Calculated properties

## EuKSiS4 (P2_1)
DFT (PBE) results
unit-cell edge length a: 6.620 angstrom
lattice constant b: 6.720 angstrom
lattice parameter c: 8.751 angstrom
crystallographic angle β: 107.12 deg

## neodymium orthoferrite perovskite
r2SCAN+D4 results
remark: 4f levels left out
calculated smallest direct band-gap energy Eg,dir: 1.68 eV
experiment: optical gap 2.06 eV (orthorhombic)

## CTGS (CTGS)
revTPSS results
cell volume per atom: 12 Å3/atom
experiment: volume 12.34 Å³/atom (293 K, diffraction)

## NbPt3 (P21/m)
DFT (PBEsol) results
unit-cell edge length a: 4.871 angstrom
lattice constant b: 5.538 angstrom
lattice parameter c: 9.283 angstrom
crystallographic angle β: 100.70 deg
experiment: b = 5.537 Å (on the paper's own axes)

## FeI2 (P-3m1)
rVV10 results
spin moment of iron: 3.36 μ_B
experiment: ordered moment 3.7 μB (CdI2 type, for Fe)

## TlBiS2 (R-3m)
optB88-vdW results
cell volume per atom: 28 Å3/atom
experiment: volume 26.59 Å³/atom (295 K, diffraction)

## C15 Al2Gd
HSEsol results
formation enthalpy: -0.6 eV/atom

## wurtz-stannite GaCd2AgS4
optB88-vdW results
formation enthalpy: -0.6 eV/atom

## trippkeite (copper(II) metaarsenite)
PBE+D3 results
calculated VBM–CBM gap: 1.0 eV

## 2H-tin disulfide
DFT (PBEsol) results
remark: of the electrons alone, at long wavelengths
optical refractive index: 2.73
birefringence Δn: 0.543
experiment: refractive index 2.16 (at 589 nm, least principal value), size of the birefringence 0.69 (CdI2 type, single crystal, at 690 nm)

## rock-salt europium selenide
rev-vdW-DF2 results
formation enthalpy: -2.1 eV/atom
experiment: formation enthalpy -450.4 kJ/mol (298 K)

## tetragonal AuCsBr3 perovskite (I4/mmm), lattice parameters and atomic positions from r2SCAN+rVV10
HLE17 results
calculated smallest direct band-gap energy Eg,dir: 0.34 eV
experiment: band gap 1.6 eV (optical measurement)

## BaTm2CuO5 (Pnma)
r2SCANh results
remark: 4f levels left out
calculated VBM–CBM gap: 3.0 eV

## NaSi3BO8 (P-1)
HSE06, Reuss's bound, as under hydrostatic pressure results
bulk elastic modulus: 67 GPa
experiment: bulk modulus 69 GPa (reedmergnerite, single crystal, high-pressure X-ray diffraction)

## Ag2Y (I4/mmm)
RPBE results
formation enthalpy: -0.3 eV/atom
experiment: formation enthalpy -79.8 kJ/mol (high-temperature direct synthesis calorimetry)

## zinc disulfide (ZnS2) (Pa-3)
MS2 results
unit-cell edge length a: 5.926 angstrom
experiment: a = 5.954 Å (pyrite, synthesized under high pressure)